According to DFT (PBEsol), Sc<sub>2</sub>N (scandium nitride) (I4<sub>1</sub>/amd) has a lowest optical phonon at the zone centre (negative if imaginary) of 202.5 cm⁻¹. According to PET-OMat-S (machine-learned potential), the Ta-Tl compound Ta<sub>3</sub>Tl (P4/mmm) (at 4.5 GPa) (remark: without LO-TO splitting) has a highest zone-center phonon of 187 cm-1. According to PET-MAD-S 1.6 (machine-learned potential), ordered In<sub>0.5</sub>Al<sub>0.5</sub>P<sub>0.25</sub>Sb<sub>0.75</sub> (P3m1) has an elastic constant C44 of 19.57 GPa, a Poisson's ratio (Hill average) of 0.292, a Vickers hardness (empirical estimate) of 3.716 GPa, a longitudinal speed of sound in a polycrystal of 4.203 km/s, a transverse speed of sound in a polycrystal of 2.277 km/s and an elastic Debye temperature of 244.2 K. According to r2SCAN meta-GGA, Ba<sub>2</sub>CoAuN (barium cobalt gold nitride) (P4/mmm) (at 1.5 GPa) has a density of states within about 0.2 eV of the Fermi level of 0.434 states/eV per atom. According to HSE06 hybrid DFT, In2GaP2Sb (P3m1) (remark: without LO-TO splitting) has a highest zone-center phonon of 332 cm-1. According to r2SCAN meta-GGA, Fe<sub>3</sub>N<sub>2</sub> (iron nitride) (I4/mmm) (+0.75% uniaxial strain along [100]) (remark: not the ground state; doubtful: the cells may be in different spin or electronic states, so their differences needn't come from the stated change) has a volume of 9.9 Å³/atom. At the r2SCAN meta-GGA level, CdSiP<sub>2</sub> chalcopyrite (-1% biaxial strain in the (001) plane) shows a lowest optical phonon at the zone centre (negative if imaginary) of 69.32 cm⁻¹, a mean lattice thermal conductivity at 300 K of 14.22 W/(m K), a lattice thermal conductivity across the c axis at 300 K of 14.49 W/(m K), a lattice thermal conductivity along the c axis at 300 K of 13.69 W/(m K) and a mean lattice thermal conductivity at 300 K with a single isotope of each element of 14.68 W/(m K). Experiment gives unstrained CdSiP2 (I-42d) a thermal conductivity of 13.6 W/(m K) (295 K). Experiment gives unstrained CdSiP2 (chalcopyrite, I-42d) a thermal conductivity of 13.6 W/(m K) (single crystal). At the SevenNet-l3i5 (machine-learned potential) level, Al3 As5 B2 (R3m) shows a formation energy of -0.14 eV/atom.